crystal, space group, system, theory, remark, result, experiment
Tl2AuInCl6 (thallium gold indium chloride), P-3m1, -, PBE, -, D_calc 4.931 g/cc; average nearest-neighbor distance ⟨d_NN⟩ 2.711 angstrom; a-axis lattice constant 7.285 angstrom; lattice constant c 6.838 angstrom; average of the 6 shortest interatomic distances from the Au site 2.812 angstrom, -
FeTe (iron telluride), Cmme, -, LDA, -, net magnetic moment μ 0.00 Bohr magnetons per atom, -
Ru2Co4NiPt, P2/m, "+3% biaxial strain in the (010) plane, other dimensions held", PBE, -, average nearest-neighbor distance ⟨d_NN⟩ 2.602 angstrom; shortest Pt nearest-neighbour distance 2.608 angstrom; distance from Pt to its farthest first-shell neighbor 2.756 angstrom, -
ordered Ga0.2Al0.8Sb, Cm, "+2.4% biaxial strain in (100), no Poisson relaxation", PET-OMat-S (machine-learned potential), -, E(ε) − E(0) 11.71 meV/atom; direction-averaged in-plane stress σ_ip (positive for tension) 2.468 GPa, -
WMoN (tungsten molybdenum nitride), R3m, 4.5 GPa, AM05, -, density of states N(E) averaged over approximately E_F ± 0.2 eV 0.534 states/eV per atom; average v_F 4.157 10⁵ m/s, -
Ru-Ga compound RuGa, P4/mmm, 3 GPa, PBE, -, V/N 13.7 Å3/atom, RuGa (Pm-3m) at ambient pressure: volume 13.64 Å³/atom (diffraction)
ZrVIrSi2 (zirconium vanadium iridium silicide), I-4m2, -, PBEsol, -, enthalpy of formation -0.73 eV per atom, -
Sn2Si7C, P1, "biaxial ε_∥ = +1.2%, (001) plane", GFN1-xTB (tight binding), -, V/N 21.0 Å3/atom, -
Na3NbSe4 (sodium niobium selenide), I-43m, -, LDA, -, second-order elastic constant C44 2.11 GPa; Poisson's ratio (Voigt–Reuss–Hill average) 0.407, -
SrCoNO2, P4/mmm, +1.6% axial strain in the [110] direction, PET-OMat-S (machine-learned potential), -, V/N 11.8 Å3/atom, -
Ba2LaTaO6 (barium lanthanum tantalum oxide), R-3, -, PBEsol, -, V/N 16.0 Å3/atom, -
GaAlO3 (gallium aluminum oxide), R-3c, -, LDA, doubtful: it includes the strain energy of another functional's geometry, enthalpy of formation -2.69 eV per atom, -
TaNbS5 (tantalum niobium sulfide), I4mm, -, revPBE, -, density of states N(E) averaged over approximately E_F ± 0.2 eV 0.448 states/eV per atom, -
Hf2ZrSiO8, I-4m2, -, HSE06, -, theoretical minimum direct band gap 5.987 eV, -
ZrMoCoSi2 (zirconium molybdenum cobalt silicide), I-4m2, "biaxial ε_∥ = -0.5%, (001) plane", PBEsol, -, a-axis lattice constant 3.726 angstrom; lattice constant c 10.67 angstrom; D_calc 6.779 g/cc; average nearest-neighbor distance ⟨d_NN⟩ 2.457 angstrom; shortest Zr nearest-neighbour distance 2.875 angstrom; distance from Zr to its farthest first-shell neighbor 3.253 angstrom, -
Ag2Nb3S6Te, Amm2, +1.5% biaxial strain in the (001) plane, r2SCAN, -, V/N 20.1 Å3/atom, -
ordered PdGe0.25Si0.75, Pm, -, PBEsol, -, D_calc 8.136 g/cc; average nearest-neighbor distance ⟨d_NN⟩ 2.440 angstrom; a-axis lattice constant 5.589 angstrom; lattice constant b 3.480 angstrom; lattice constant c 6.113 angstrom; angle between the a and c axes of the conventional cell 90.04 deg, -
Bi2InGaO6, P-6m2, -, LDA, -, theoretical energy gap 1.24 eV, -
CuSbS2, R-3m, -, PBE, -, V/N 19.1 Å3/atom, CuSbS2 (Pnma): volume 20.70 Å³/atom (diffraction)
LiPt4Au2Cd, Pmmm, +1.2% biaxial strain in the (001) plane, LDA, -, density of states N(E) averaged over approximately E_F ± 0.2 eV 0.506 states/eV per atom; E(ε) − E(0) 2.759 meV/atom; direction-averaged in-plane stress σ_ip (positive for tension) 2.417 GPa, -
KCu3O2 (potassium copper oxide), R-3m, -, WC, -, harmonic average of the effective mass of holes over crystal directions 3.572 m0, -
CaBe2CS, P3m1, "biaxial ε_∥ = +1.2%, (0001) plane", PBE, -, lowest optical phonon frequency at Γ (imaginary shown as negative) 172.0 cm-1; mean electronic dielectric constant ε_∞ 7.237, -
ordered YSc1.5Al0.5N3, Cm, -, PBEsol, -, theoretical minimum direct band gap 0.406 eV, -
TaWMo2Se8 (tantalum tungsten molybdenum selenide), P3m1, -, vdW-DF2, doubtful: it includes the strain energy of another functional's geometry, enthalpy of formation -0.44 eV per atom, -